With r2SCAN, we obtain for the (100) surface of TaSi2AsP3 (Pnma) a surface energy of 0.04 J/m².

With r2SCAN, we obtain for the (010) surface of CoSb2 (P2_12_12) (nonmagnetic calculation) a work function of 4.70 eV.

With r2SCAN, we obtain for a neutral O vacancy in Li2BeO2 (P21/c) a change of the net moment by a vacancy of 0.00 μB.

With r2SCAN+rVV10, we obtain for SnRuTe (P2_1/c) a magnetic moment of 0.00 μB per atom.

Calculations on LiCo2Ni (Immm) with r2SCAN yield a largest atomic moment of 1.98 μB, a magnetisation of 1.06 T, a size of the spin polarisation at Fermi level of 61 % and a lead of parallel spins over the best other order of 72 meV per magnetic atom.

Calculations on Hf3GeNbO6(AsO4)3 (Cm) with HSE06 yield a calculated least direct gap of 4.91 eV and a calculated band gap with spin-orbit coupling of 4.67 eV.

Calculations on LaY2N3 (P4/nmm) with r2SCAN yield a shear modulus of 83 GPa and a Young's modulus of 204 GPa.

Calculations on CaLa4CeNb6O24 (P-1) with r2SCAN yield a shear modulus of 30 GPa and a Young's modulus of 81 GPa.

Calculations on the (110) surface of Ni7Pt (Fm-3m) with r2SCAN yield a surface energy of 2.37 J/m².

Calculations on YTh2GeSi4 (Cmcm) with HSE06 yield a volume of 20.8 Å³ per atom.

Calculations on the (101) surface of PdPtCdSn (Cmcm) with PBEsol yield a surface energy of 1.07 J/m².

With r2SCAN, we obtain for a neutral Ni vacancy defect (Va_Ni) in V4Ni2Pt3 (Immm) a change of the net moment by a vacancy of 0.14 μB.

With rev-vdW-DF2, we obtain for PbS (P-6m2) a volume of 26.7 Å³ per atom. Experimentally, PbS (Fm-3m) has a volume of 25.98 Å³/atom (200 K, diffraction).

Calculations on Ti3AlC (Pm-3m) with r2SCAN yield an elongation of the equilibrium shape of 1, a flatness of the equilibrium shape of 1, a share of the equilibrium shape on its main form of face of 65 %, a mean surface energy of the equilibrium shape of 2.27 J/m², a formation energy of a 5 nm particle of -0.397 eV per atom and a sphericity of the equilibrium shape of 0.92.

With PBEsol, we obtain for the (10-12) surface of NpPt3 (P6_3/mmc) a surface energy of 1.75 J/m².

With r2SCAN, we obtain for Sr2ThIr8PbGe6Si2 (P4mm) a volume of 18.5 Å³ per atom.

With the study of a defect in DD-RSH-CAM (on r2SCAN+rVV10's structures), we obtain for I vacancy in Cd3AsI2Br (Pm) a defect's acceptor level by DD-RSH-CAM, above the valence-band top of 1.44 eV, a distance of the anion vacancy's deepest level from a band edge, by DD-RSH-CAM of 1.09 eV and a defect's donor level by DD-RSH-CAM, below the conduction-band bottom of 1.09 eV.

Calculations on Sr3La2Pb3 (P63/mcm) with r2SCAN yield a bulk modulus of 34 GPa.

With derived from HSE06, and from the study of doping limits (r2SCAN+rVV10, against HSE06's band edges), we obtain for Li4MgGe2Se7 (Cc) a span between the two doping limits of 0.72 eV.

With r2SCAN, against HSE06's band edges, we obtain for substitutional vanadium on the Ga site in Ac2GaAlO6 (Fm-3m) a defect's donor level, below the conduction-band bottom of 2.56 eV, a defect's acceptor level, above the valence-band top of 4.24 eV and a defect's deepest level, from the nearer band edge of 2.56 eV.

Calculations on Rb4Ba4TiNb2WO15(O2) (P1) with r2SCAN yield a formation energy of -2.74 eV per atom.

Calculations on the (001) surface of NaCrTiO4 (P2_1/m) with r2SCAN yield an ionization energy of 2.29 eV.

With r2SCAN+rVV10, we obtain for Li3Al3Sb4 (P-42m) a volume of 24.6 Å³ per atom.

With r2SCAN, we obtain for Ba6Sr21O26 (Fm-3m) a shear modulus of 50 GPa and a Young's modulus of 126 GPa.